Crystal	Space group	System	lab value	Functional	Remark	Result
Pt$_{2}$Zn$_{4}$GaSi (platinum zinc gallium silicide)	P$\bar{6}$m2	-	-	PET-MAD-S 1.6 (machine-learned potential)	-	cell volume per atom 15.3 Å3/atom
Sr$_{2}$Au$_{4}$AgSn$_{3}$ intermetallic	P$\bar{4}$m2	-	-	PET-OMat-S (machine-learned potential)	without LO-TO splitting	highest Γ-point phonon frequency 172 cm⁻¹
Ba$_{2}$TaNbO$_{6}$ (barium tantalum niobium oxide)	P4/mmm	-	-	r2SCAN meta-GGA	-	a 5.800 Å; c lattice constant 4.098 Å; calculated density 7.764 g/cm³; mean nearest-neighbour distance 2.206 Å
FeIr$_{2}$ intermetallic	P2$_{1}$/m	-	-	r2SCAN meta-GGA	-	electronic density of states near the Fermi level (within about 0.4 eV) 0.816 states/eV per atom; maximum site-projected spin moment 2.974 μB
HfTiCo2B6	C2/m	-	-	HSE06 hybrid DFT	doubtful: it includes the strain energy of another functional's geometry	enthalpy of formation -0.63 eV atom⁻¹
HgPb$_{2}$SnTe$_{4}$ (mercury lead tin telluride)	P2/m	-	-	r2SCAN meta-GGA	-	average distance from the Hg site to its 6 nearest neighbors 3.129 Å
C1 Ge3 Si2	Cm	-	-	HSE06 hybrid DFT	doubtful: it includes the strain energy of another functional's geometry	enthalpy of formation 0.28 eV atom⁻¹
Ba2 H1 I1 O1	P$\bar{1}$	ordering with P$\bar{1}$ symmetry, 57% of pairs unlike	-	DFT (PBEsol)	doubtful: it relaxed to a cell whose proportions differ from the given one's by over 8%	cell volume per atom 28.3 Å3/atom
Pb3 S2 Te1	C2/m	C2/m ordering	-	LAK	doubtful: it includes the strain energy of another functional's geometry	energy difference ΔE with respect to the C2/c ordered configuration -5.855 meV per atom
CsCaBi intermetallic	P4/nmm	pressure: 3 GPa	-	DFT-LDA	-	cell volume per atom 37.0 Å3/atom
TiPtS4	I41md	-	-	HSE06 hybrid DFT	-	calculated bandgap 0.00 eV
Na3TeF	Pm-3m	+1.5% biaxial strain in the (001) plane, other dimensions held	-	revTPSS	-	m$_{e}$* 0.24 m_e
In2Ga2AlSb5	C222	-	-	r2SCAN meta-GGA	-	cell volume per atom 31.4 Å3/atom
CrCo$_{3}$Sb$_{4}$ (chromium cobalt antimonide)	P$\bar{3}$m1	magnetic moments in a 120° spiral	-	DFT-LDA	-	magnetization M 0.00 μB per atom
As1 Sb1 U1	P4/nmm	-	-	r2SCAN meta-GGA	-	enthalpy of formation -0.75 eV atom⁻¹
Zr2CrAg	P4/mmm	-	-	DFT (PBEsol)	-	Debye temperature from elastic wave velocities 234.5 K
LaInS2	R-3m	-3% biaxial strain in the (0001) plane	-	PET-OMat-S (machine-learned potential)	-	energy relative to the unstrained structure 12.21 meV per atom; avg. in-plane stress (+ = tension) -2.273 GPa
Co1 Fe1 Ga2 Mo2 V2	P$\bar{4}$m2	-	-	PET-OMat-S (machine-learned potential)	-	C$_{44}$ 79.00 GPa; VRH Poisson's ratio 0.362; isotropic aggregate V$_{P}$ 5.392 km s⁻¹; aggregate shear-wave velocity V$_{S}$ 2.508 km s⁻¹; Debye temperature from elastic wave velocities 352.6 K
Bi2RuTiO6	C2/m	at 16 GPa	-	r2SCAN meta-GGA	-	cell volume per atom 11.6 Å3/atom
rutile VO$_{2}$	P4$_{2}$/mnm	-	-	BLYP	-	electronic density of states near the Fermi level (within about 0.4 eV) 0.534 states/eV per atom; spin polarisation in the vicinity of the Fermi level 86.36 %; maximum site-projected spin moment 1.025 μB
YCoIn$_{5}$ intermetallic	P4/mmm	+2.4% [001] uniaxial strain	-	WC	-	R(589 nm) 67.48 %; n at 589 nm 3.443; extinction coefficient k at 589 nm 4.755; n at 193 nm 0.651; extinction coefficient k at 193 nm 2.212
kesterite Cu$_{2}$ZnSnS$_{4}$	-	-3.6% [110] uniaxial strain	unstrained Cu2ZnSnS4 (I-4): volume = 20.02 Å³/atom (293 K, diffraction)	vdW-DF2	-	cell volume per atom 22.6 Å3/atom
ZrPt2Sn	P42/mmc	-	-	HSE06 hybrid DFT	-	cell volume per atom 18.7 Å3/atom
Co$_{2}$Si (cobalt silicide)	Fm$\bar{3}$m	-	Co2Si (Pnma): Young's modulus = 150 GPa	DFT (PBEsol)	-	electronic density of states near the Fermi level (within about 0.2 eV) 1.469 states/eV per atom; ⟨v$_{F}$⟩ 2.964 10⁵ m/s; spin polarisation in the vicinity of the Fermi level -30.29 %; polycrystalline shear modulus in the Voigt-Reuss-Hill approximation 44.39 GPa; Hill Young's modulus E$_{H}$ 124.2 GPa; maximum site-projected spin moment 0.216 μB
NbCo$_{4}$Pt intermetallic	F$\bar{4}$3m	-1.5% equibiaxial strain in (001)	-	DFT-LDA	-	energy relative to the unstrained structure 7.756 meV per atom; avg. in-plane stress (+ = tension) -7.327 GPa
HfZr3O8	I-42m	+1.5% biaxial strain in the (100) plane	-	MN15-L	-	calculated direct band gap 5.006 eV
Ti$_{2}$MoGe$_{2}$ (titanium molybdenum germanide)	P4/mbm	-	-	rMS-RPBEl	-	calculated bandgap 0.00 eV
Ti2FePdSb2	I-42d	-	-	DFT (PBEsol)	-	cell volume per atom 17.8 Å3/atom
Nb6FeBi2	P-62m	-4.5% biaxial strain in the (11-20) plane	-	r2SCAN meta-GGA	-	electronic density of states near the Fermi level (within about 0.2 eV) 0.742 states/eV per atom; energy relative to the unstrained structure 47.75 meV per atom; avg. in-plane stress (+ = tension) -9.197 GPa
Cd1 K1 Na1 P1 Sb1 Zn1	P3m1	-	-	mTASK	-	m$_{e}$* 0.13 m_e
As4 C2 Ge1	Pn$\bar{3}$m	-	-	PET-OMat-S (machine-learned potential)	-	lowest zone-center optical phonon frequency (negative if imaginary) -198.7 cm⁻¹
C1 Mo1 Si2 Ti1 Y2	P1	-	-	r2SCAN meta-GGA	-	enthalpy of formation -0.73 eV atom⁻¹